DFT results

Calculations on an isolated sheet of CdPSe$_{3}$ (R$\bar{3}$) (1 layer) with HSE06 yield a calculated direct band gap of 2.653 eV.

Calculations on Co3S4 (Fd-3m) with PBEsol yield a density of states N(E) averaged over approximately E$_{F}$ ± 0.4 eV of 0.629 states/eV per atom.

With PBEsol, we obtain for the W$_{2}$GeSi$_{3}$ (0 1 0) surface (Amm2) (4.6 Å film) an E$_{surf}$ of 2.29 J m-2.

Calculations on Ga substituting for Sn in TiSnS4 (Imma) (1 in 6) with PBEsol yield a substitutional energy of 0.23 eV.

Calculations on the point defect V$_{\mathrm{Al}}^{×}$ (next to 1 As and 3 P) in InAl$_{2}$P$_{2}$As (P3m1) (24-atom cell) with vdW-DF2 (remark: doubtful: the moment doesn't fit the electron count, so bands are partly filled on this k-mesh) yield a total spin moment per cell of 1.118 μB and a highest spin moment of any atom of 0.341 μB.

Calculations on the zinc-blende GaAs (1 1 0) surface (4.0 Å film) with PBE yield an electron affinity (EA) of 3.47 eV. Experiment gives it an electron affinity of 4.07 eV (single crystal, (110) face, photoelectric threshold minus gap).

Calculations on the BiSeI (0 1 0) surface (Pnma) (8.4 Å film) with LDA yield a mean nearest-neighbor separation of 2.766 Å, a separation of the film's two opposite outermost atomic planes of 6.889 Å and a shortest nearest-neighbor distance of 2.652 Å.

With LDA, we obtain for the point defect Al$_{\mathrm{Si}}$ (site 1 of 3) in moissanite-6H (SiC) (1 in 24) (remark: doubtful: it includes the strain energy of another functional's geometry) a substitutional energy of 1.77 eV.

Calculations on YSc$_{2}$InN$_{4}$ (yttrium scandium indium nitride) (I$\bar{4}$m2) with PBEsol yield a single-crystal elastic constant C13 of 113.3 GPa, a single-crystal elastic constant C33 of 343.8 GPa, a single-crystal elastic constant C44 of 134.5 GPa, a polycrystalline Poisson's ratio ν (Hill average) of 0.227, a longitudinal wave speed c$_{L}$ in a polycrystal of 7.789 km s⁻¹ and a transverse elastic wave velocity in the polycrystal of 4.632 km s⁻¹.

Calculations on MoCoNiCu (I-4m2) with EAM (force field) yield a cell volume per atom of 12.3 Å^3/atom.

With PBE, we obtain for the WC-type NbN (11$\bar{2}$0) surface (8.9 Å film) a density of states N(E) averaged over approximately E$_{F}$ ± 0.2 eV of 0.574 states/eV per atom.

With PBE, we obtain for the point defect Sn$_{\mathrm{Ga}}$ in Ag$_{2}$GaAlO$_{4}$ (silver gallium aluminum oxide) (P$\bar{3}$m1) (1 in 4) (remark: doubtful: it includes the strain energy of another functional's geometry) a substitutional energy of 1.91 eV.

Calculations on Mg$_{3}$ZnSi$_{4}$N$_{8}$ (P1) with PET-OMAD-S (machine-learned potential) yield a formation energy from the elements of -1.21 eV/atom.

With PBE, we obtain for the point defect Hf$_{\mathrm{i}}^{×}$ in HfO$_{2}$ (hafnium oxide) (P4$_{2}$/nmc) (24-atom cell, O-rich) (remark: doubtful: it includes the strain energy of another functional's geometry) an E$_{form}$ of 15.51 eV.

With PBEsol, we obtain for InGaAl2O6 (Cm) a formation energy from the elements of -2.45 eV/atom.

With r²SCAN, we obtain for the (11$\bar{2}$0) face of SrZrO$_{2}$ (strontium zirconium oxide) (R3m) (5.5 Å film) an electron affinity (EA) of 2.53 eV.

Calculations on an isolated sheet of WTiS$_{2}$Se$_{2}$ (Cm) (2 layers) with PBE+D3(BJ) yield a density of states N(E) averaged over approximately E$_{F}$ ± 0.2 eV of 0.438 states/eV per atom.

Calculations on the LaPt$_{2}$GeSi (1 0 0) surface (P4/nmm) (8.7 Å film) with MACE-MPA-0 (machine-learned potential) yield an E$_{surf}$ of 1.04 J m-2.

Calculations on an isolated sheet of ZrSSe (P3m1) (5 layers) with r²SCAN (remark: doubtful) yield an E$_{vac}$ − E$_{VBM}$ of 5.95 eV.

Calculations on the point defect V$_{\mathrm{Ga}}^{×}$ (site 1 of 5) in In$_{3}$Ga$_{5}$N$_{8}$ (indium gallium nitride) (P3m1) (48-atom cell, from the pure elements) with LDA (remark: doubtful: it includes the strain energy of another functional's geometry) yield an E$_{form}$ of 7.22 eV.

With revPBE, we obtain for the point defect Al$_{\mathrm{Sn}}$ in HfSnO$_{4}$ (hafnium tin oxide) (Cmmm) (under +1.6% of biaxial strain in the (100) plane ({110} on the underlying tetragonal axes), 1 in 4) (remark: doubtful: it includes the strain energy of another functional's geometry) a substitutional energy of -0.86 eV.

Calculations on the point defect V$_{\mathrm{Al}}^{×}$ in Ga$_{3}$AlN$_{2}$As$_{2}$ (Cmm2) (32-atom cell) with PBEsol yield a density of states N(E) averaged over approximately E$_{F}$ ± 0.4 eV of 0.218 states/eV per atom.

With HSE06, we obtain for a neutral W-on-Se antisite in a sheet of WSe2 (36-atom cell) (remark: doubtful) a calculated largest eigenvalue gap in the neighborhood of the Fermi level of 0.692 eV and a total spin moment per cell of 2 μB.

With r2SCAN+rVV10, we obtain for the point defect F$_{\mathrm{B}}$ (site 2 of 2) in ThCr$_{2}$B$_{6}$ (thorium chromium boride) (Immm) (5.56% F) a density of states N(E) averaged over approximately E$_{F}$ ± 0.4 eV of 0.427 states/eV per atom.

With PBE, we obtain for α-quartz GeO$_{2}$ an average ε$_{∞}$ of 3.125, a n$_{∞}$ (orientational average) of 1.768 and an extraordinary minus ordinary refractive index of 0.030. Measurements on GeO2 (P3221) find a refractive index of 1.735 (quartz) and a size of the birefringence of 0.04 (hexagonal). Measurements on GeO2 (P42/mnm) find an electronic permittivity of 4.1 (in the basal plane).

Calculations on an isolated sheet of In$_{2}$TeSe (P6$_{3}$mc) (1 layer) with PBEsol+D3 (remark: doubtful) yield an E$_{vac}$ − E$_{VBM}$ of 5.21 eV.

Calculations on the point defect V$_{\mathrm{Ga}}^{×}$ in 3R-CuGaO$_{2}$ (28-atom cell) with PBEsol+D3(BJ)-ATM yield a total spin moment per cell of 2.973 μB and a highest spin moment of any atom of 0.249 μB.

With r²SCAN, we obtain for the FeB-type HfSi (1 0 0) surface (Pnma) (6.8 Å film) an E$_{vac}$ − E$_{F}$ of 2.77 eV.

With r²SCAN, we obtain for ZB InP (remark: doubtful: it includes the strain energy of another functional's geometry) a formation energy from the elements of -0.37 eV/atom. Experiment gives InP (F-43m) a formation enthalpy of -88.7 kJ/mol (298 K).

Calculations on Mg$_{5}$ZnO$_{6}$ (magnesium zinc oxide) (C2/m) with PBEsol yield a lattice parameter along the a axis of 13.00 Å, a lattice constant b of 2.987 Å, a c of 5.967 Å, a density ρ of 4.165 g/cc, a mean nearest-neighbor separation of 2.102 Å and a conventional unit cell angle β of 103.3 deg.

Calculations on the point defect W$_{\mathrm{Hf}}$ (next to 6 Se) in HfSeTe (P$\bar{6}$m2) (1 in 8) with PET-OMAD-S (machine-learned potential) (remark: doubtful: it includes the strain energy of another functional's geometry) yield a substitutional energy of 3.14 eV.

With PBEsol, we obtain for the point defect As$_{\mathrm{O}}$ (next to 5 Mg and 1 Zn) in Mg$_{4}$ZnO$_{5}$ (magnesium zinc oxide) (C2/m) (1 in 15) a total spin moment per cell of 0.999 μB and a highest spin moment of any atom of 0.322 μB.